Calculations on YHf₂Al₄ in I4/mmm (+1.6% biaxial strain in the (001) plane) with r²SCAN yield an E_strained − E_unstrained of 6.442 meV/atom and an average in-plane stress (tensile positive) of 3.183 GPa. Calculations on Cu7Au in P-6m2 with EAM (force field) yield a K0 of 118 GPa. With SOGGA, we obtain for TcPt₃O₆ in Cmmm a volume per atom of 11.1 A^3/atom. Calculations on In₂Ga₂AsSb₃ in R3̄m with SevenNet-0 (machine-learned potential) (remark: without LO-TO splitting) yield a highest-frequency Γ mode without LO–TO splitting of 120 cm⁻¹. With PET-OMat-S (machine-learned potential), we obtain for Pd₅ZnAl₂ in Cmmm a lowest Γ-point phonon frequency excluding acoustic modes (imaginary reported as negative) of 39.84 cm⁻¹. Calculations on Hf₂Al₂C₃ in C2/m with GGA-PBEsol yield a volume per atom of 12.5 A^3/atom. Calculations on alpha-Sr₂VO₄ (+1.5% biaxial strain in the (001) plane) with r²SCAN yield a lattice constant a of 3.855 Å, a unit-cell parameter c of 12.57 Å, a crystallographic density Dx of 5.156 g/cm3, a nearest-neighbor distance averaged over all atoms of 2.101 Å, a smallest first-neighbour distance of strontium of 2.485 Å and a maximum distance from Sr to its first-shell neighbors of 2.730 Å. Measurements on unstrained Sr2VO4 (K2NiF4 type, I4/mmm) find a = 3.837, c = 12.576 Å (powder, X-ray and neutron diffraction). With HSE, we obtain for Ba₆SnO₈ in Fm3̄m (-3% biaxial strain in the (001) plane) a computed minimum direct band gap of 2.812 eV and an average in-plane stress (tensile positive) of -5.181 GPa. Calculations on Pb₃GeTeSSe₂ in C2/m with MACE-MPA-0 (machine-learned potential) yield a K0 of 44 GPa. With TPSS, we obtain for InGaAl₈As₄Sb₆ in Pm a median energy of optical excitations of 3.807 eV. With MACE-MPA-0 (machine-learned potential), we obtain for LaScAl₂O₆ in Imm2 (+1.6% biaxial strain in the (001) plane) an E_strained − E_unstrained of 5.831 meV/atom and an average in-plane stress (tensile positive) of 5.391 GPa. With r2SCAN+D3(BJ)+SOC, we obtain for RbScS2 in P63/mmc a volume per atom of 23.8 A^3/atom. Experimentally, RbScS2 (R-3m) has a volume of 23.98 Å³/atom (293 K, diffraction).